DFT (r2SCAN) predicts that cubic Fe3IrO6 (Ia-3) has an atomic volume of 10.5 A^3/atom. DFT (r2SCAN) gives hexagonal Cs35Au36 (P-6m2) an atomic volume of 40.9 A^3/atom. r²SCAN+U gives InTiF4 (Pnma) an atomic volume of 15.8 A^3/atom. r²SCAN+rVV10 predicts that orthorhombic SO (sulfur monoxide) (P2_12_12_1) has an atomic volume of 19.1 A^3/atom. DFT (r2SCAN) gives monoclinic Y6CrGe (C2/m) an atomic volume of 29.2 A^3/atom. r²SCAN+rVV10 gives Ag4P3 (P6/mmm) an atomic volume of 20.6 A^3/atom. DFT (r2SCAN) gives orthorhombic CrSi3 (Fddd) an atomic volume of 13.0 A^3/atom. DFT (r2SCAN) predicts that TiO2 (P21/c) has an atomic volume of 10.3 A^3/atom. As measured, TiO2 (P42/mnm) has a volume of 10.40 Å³/atom (diffraction). DFT (r2SCAN) predicts that triclinic Ca2Fe2TaN5 (P1) has an atomic volume of 11.8 A^3/atom. r²SCAN+rVV10 predicts that Sn2SiO6 (P6322) has an atomic volume of 10.6 A^3/atom. r²SCAN+rVV10 gives monoclinic Te2S3 (C2) an atomic volume of 28.4 A^3/atom. r²SCAN+rVV10 predicts that orthorhombic ordered AlTe0.5S2.5 (Pmc2_1) has an atomic volume of 22.8 A^3/atom. hybrid DFT (HSE06) gives LuTa7O19 (P-6c2) an atomic volume of 12.2 A^3/atom. DFT (r2SCAN) predicts that orthorhombic CaAl4As4S (Pmn2_1) has an atomic volume of 23.0 A^3/atom. r²SCAN+rVV10 gives triclinic Cs4K4CrO5(N3)3F (P1) an atomic volume of 20.6 A^3/atom. DFT (r2SCAN) gives monoclinic SrCu4O3 (C2/m) an atomic volume of 15.2 A^3/atom. r²SCAN+U gives Cu3NiO6 (P-3m1) an atomic volume of 11.0 A^3/atom. DFT (r2SCAN) gives monoclinic YW4B (P2_1/c) an atomic volume of 16.5 A^3/atom. DFT (r2SCAN) predicts that wurtzite beryllium telluride (P6_3mc) has an atomic volume of 22.6 A^3/atom. DFT (r2SCAN) predicts that hexagonal ZrTiCrMn3 (P6_3mc) has an atomic volume of 15.4 A^3/atom. r²SCAN+rVV10 gives triclinic ZnB4Sb3 (P1) an atomic volume of 17.0 A^3/atom. r²SCAN+rVV10 gives B2SeS2 (Cc) an atomic volume of 14.9 A^3/atom. r²SCAN+rVV10 predicts that monoclinic LaCu3Sb2 (P2_1/m) has an atomic volume of 20.5 A^3/atom. r²SCAN+rVV10 predicts that Ru3As2 (Pm) has an atomic volume of 15.2 A^3/atom.